CaZnSi (space group Cmcm, orthorhombic) by LDA → density of electronic states g(E) within roughly 0.4 eV on either side of the Fermi level 0.295 states/eV per atom
Sc3HfZn4 (space group P4/mmm) by r2SCAN → heat of formation -0.37 eV atom⁻¹
YZr4O9 (space group P1, triclinic), at 5 GPa by HSE06 → calculated band gap 0.00 eV
BeZnS2 (space group Cm, monoclinic) by PBEsol → electron effective mass 0.40 m_0
La3Al2 (space group Immm, orthorhombic), on the lattice of La3In2 by HSE06 → wavenumber of the lowest-lying optical phonon at the Brillouin zone centre (negative if imaginary) -32.09 cm^-1
Mg3Au2Cu (space group Cmmm) by PBEsol → heat of formation -0.42 eV atom⁻¹
NiAs-type SnCu, -1.2% biaxial strain in the (10-10) plane by r2SCAN → wavenumber of the lowest-lying optical phonon at the Brillouin zone centre (negative if imaginary) 112.8 cm^-1
Ir4PtAl5 (space group P4/mmm) by PET-MAD-S 1.6 (machine-learned potential) (remark: doubtful: it relaxed to a cell whose proportions differ from the given one's by over 8%) → heat of formation -1.03 eV atom⁻¹
Nb2WAl (space group Fm-3m, cubic) by PET-OMAD-S (machine-learned potential) (remark: without LO-TO splitting) → maximum zone-center phonon frequency (no LO-TO splitting) 312 cm^-1
LaAs2P (space group Pm, monoclinic) by PET-OMat-S (machine-learned potential) → wavenumber of the lowest-lying optical phonon at the Brillouin zone centre (negative if imaginary) 66.45 cm^-1
Zr5Al (space group Cmmm, orthorhombic) by SCAN → density of electronic states g(E) within roughly 0.2 eV on either side of the Fermi level 1.056 states/eV per atom
TiAuZn2 (space group Fm-3m) by rSCAN → density of electronic states g(E) within roughly 0.2 eV on either side of the Fermi level 0.713 states/eV per atom, avg. Fermi velocity v_F 2.886 10⁵ m/s
SnGe3C2 (space group P3m1, trigonal), -0.8% biaxial strain in the (0001) plane by PBEsol+D3 → calculated band gap 0.00 eV
SrAgPt2Sn (space group I-4m2, tetragonal) by r2SCAN → calculated density 10.55 g/cc, ⟨d_NN⟩ 2.793 Å, a 4.304 Å, lattice parameter c 11.97 Å, average Ag-site bond length (4 nearest neighbors) 2.743 Å
MgTe (space group P42/mnm, tetragonal), at 2 GPa by PET-OMat-S (machine-learned potential) → cell volume per atom 33.9 Å³/atom [measured: MgTe (P63mc) at ambient pressure: volume 32.42 Å³/atom (diffraction)]
K3ScBr6 (space group C2/m, monoclinic) by r2SCAN+D3(BJ)-ATM (remark: doubtful) → electron effective mass 3.13 m_0